DFT results

| compound | symmetry | case | functional | result | experiment |
|---|---|---|---|---|---|
| monoclinic ordered Sn<sub>0.125</sub>Si<sub>0.875</sub> | Pm | - | GFN1-xTB (tight binding) | bulk modulus B<sub>0</sub> 81 GPa | - |
| monoclinic ordered PtSi<sub>0.25</sub>Ge<sub>0.75</sub> | Pm | (100)-plane biaxial strain: +2% | r²SCAN | calculated E<sub>gap</sub> 0.0 eV | - |
| cubic Zr<sub>3</sub>N<sub>4</sub> | I-43d | - | GGA-PBEsol | VRH shear modulus G 16.30 GPa; Hill Young's modulus E<sub>H</sub> 46.66 GPa; elastic tensor component C<sub>11</sub> 117.5 GPa; elastic tensor component C<sub>12</sub> 110.7 GPa; elastic tensor component C<sub>44</sub> 39.65 GPa | Zr3N4 (Pnma): Young's modulus 171.5 GPa (film, mean of five paired hardness and modulus readings) |
| TlLaTa2O7 | P4/mmm | - | GGA-PBEsol | calculated E<sub>gap</sub> 2.1 eV | - |